Calculated properties

Within PBEsol, Ag-site Co (CoAg) in cubic AgI (F-43m) (1/16 substitution) (remark: doubtful: the moment doesn't fit the electron count, so bands are partly filled on this k-mesh) is found to have a total spin magnetic moment of the cell of 2.25 μ_B and a largest local spin magnetic moment μ<sub>spin</sub> of 1.860 μ_B.
Within PBE, Zr-site Nb (NbZr) in alpha-ZrSi (Pnma) (doped with 12.5% niobium and biaxially strained by -0.75% in the (010) plane) is found to have an a-axis length of 6.965 Å, a lattice constant b of 3.790 Å, a length of lattice vector c of 5.282 Å, a mean dopant–neighbour distance over the 7 closest atoms of 2.748 Å and a change in average atomic volume of -0.830 %.
monoclinic TaNbV<sub>2</sub>Se<sub>10</sub> (Cm) was studied in PBE (remark: doubtful: the gap is so narrow that the bands may be inverted), where its hole effective mass (harmonic mean over directions) equals 1.557 mₑ.
Experiment gives undoped CuGaO2 (delafossite) an optical gap of 3.6 eV (direct absorption edge). A neutral vacant Ga site (VGa) in 2H delafossite CuGaO<sub>2</sub> (32 atoms/cell) was studied in PBEsol, where its calculated max. energy gap near E<sub>F</sub> equals 1.118 eV and its calculated gap between the highest occupied and lowest unoccupied levels equals 0.000 eV.
A neutral vacant Mg site (VMg) in cubic Mg<sub>2</sub>SiO<sub>4</sub> (Fd-3m) (56-atom supercell, referenced to the pure elements) was studied in PET-OMat-S (machine-learned potential), where its formation enthalpy equals 7.75 eV.
Within PBE, Sb-site Si (SiSb) in rhombohedral Ga<sub>4</sub>P<sub>2</sub>AsSb (R3m) (1/4 substitution) is found to have an a-axis length of 4.016 Å, a length of lattice vector c of 39.84 Å, a mean dopant–neighbour distance over the 4 closest atoms of 2.402 Å and a change in average atomic volume of -2.380 %.
Experiment gives BeF2 (P6222) a = 4.9, c = 5.38 Å (diffraction). Within r2SCAN, beta-quartz BeF<sub>2</sub> (remark: doubtful) is found to have a length of lattice vector c of 5.335 Å.
Within PBEsol, the (101) face of collapsed tetragonal CaFe<sub>2</sub>As<sub>2</sub> (I4/mmm) (3.7 Å thick film) (remark: doubtful) is found to have a surface energy per unit area of 1.41 J/m^2.
The (10-10) surface of Cd3Se2Te (P63mc) (7.6 Å film) was studied in HSE06@PBE, where its ionization energy equals 5.81 eV.
rhombohedral GeBiSbTe4 (No. 160) was studied in LDA, where its minimum optical phonon frequency ω<sub>min</sub> at the Γ point (imaginary modes negative) equals 36.50 cm⁻¹.
The (0001) surface of GaAlO3 (R-3) (17.7 Å film) was studied in PBE, where its EA equals 2.85 eV.
tetragonal In<sub>2</sub>AlGaSb<sub>4</sub> (I-4) was studied in PBE+D3(BJ) (remark: doubtful: it includes the strain energy of another functional's geometry), where its formation energy per atom equals -0.07 eV/atom.
W-site Sb (SbW) (next to 4 Se, 2 Te and 2 W) in monoclinic W<sub>3</sub>MoSe<sub>4</sub>Te<sub>4</sub> (Pm) (1/6 substitution) was studied in LDA (remark: doubtful: it includes the strain energy of another functional's geometry), where its substitution energy equals 2.56 eV.
The (10-10) face of rhombohedral Li<sub>2</sub>RhPtGa<sub>4</sub> (R-3m) (3.8 Å thick film) was studied in PBE, where its density of states within about 0.2 eV of the Fermi energy equals 0.561 states/eV per atom.
A nanosheet of monoclinic SbGaSe<sub>2</sub>Te (Cm) (2 layers thick) was studied in PBE+D3(BJ), where its cleaving energy equals 0.43 J/m^2.
Within r2SCAN+rVV10, a nanosheet of beta-GaTe (3 layers thick) is found to have an EA of 4.18 eV.
Measurements on Ru (hcp, P63/mmc) find a work function of 4.71 eV (298 K). The (111) face of cubic Ru (Fm-3m) (8.8 Å thick film) was studied in PBE, where its electron work function equals 4.91 eV.
Within PBE, the (11-20) face of ferroelectric LiTaO<sub>3</sub> (R3c) (10.4 Å thick film) is found to have an average nearest-neighbor distance of 1.901 Å, a slab thickness d between the centres of the outermost atoms of 9.816 Å and a min. internuclear distance of 1.797 Å.
Within LDA, O-site P (PO) in cubic CdO (Fm-3m) (1/16 substitution) (remark: doubtful: the moment doesn't fit the electron count, so bands are partly filled on this k-mesh) is found to have a total spin magnetic moment of the cell of 0.852 μ_B and a largest local spin magnetic moment μ<sub>spin</sub> of 0.167 μ_B.
The (11-20) face of rhombohedral NiAl<sub>3</sub> (R-3m) (5.7 Å thick film) was studied in PBEsol, where its surface energy per unit area equals 1.55 J/m^2.
Within PBEsol, Sb substituting for Ti in TiSnO4 (F-43m) (1 in 4) is found to have a total spin magnetic moment of the cell of 0.999 μ_B and a largest local spin magnetic moment μ<sub>spin</sub> of 0.183 μ_B.
orthorhombic CoNiAl<sub>2</sub> (Pmma) was studied in PET-OMat-S (machine-learned potential) (remark: without LO-TO splitting), where its maximum zone-center phonon frequency (no LO-TO splitting) equals 364 cm⁻¹.
triclinic Hf<sub>4</sub>TiSnS<sub>12</sub> (P-1) was studied in r2SCAN+D3(BJ), where its atomic volume equals 21.9 Å3/atom.
When In2Te5 (phase not stated) is measured, the formation enthalpy is -45.8 kcal/mol (298 K). orthorhombic In<sub>2</sub>Te<sub>5</sub> (Cmc2<sub>1</sub>) was studied in PBEsol+D3 (remark: doubtful: it includes the strain energy of another functional's geometry), where its formation energy per atom equals -0.20 eV/atom.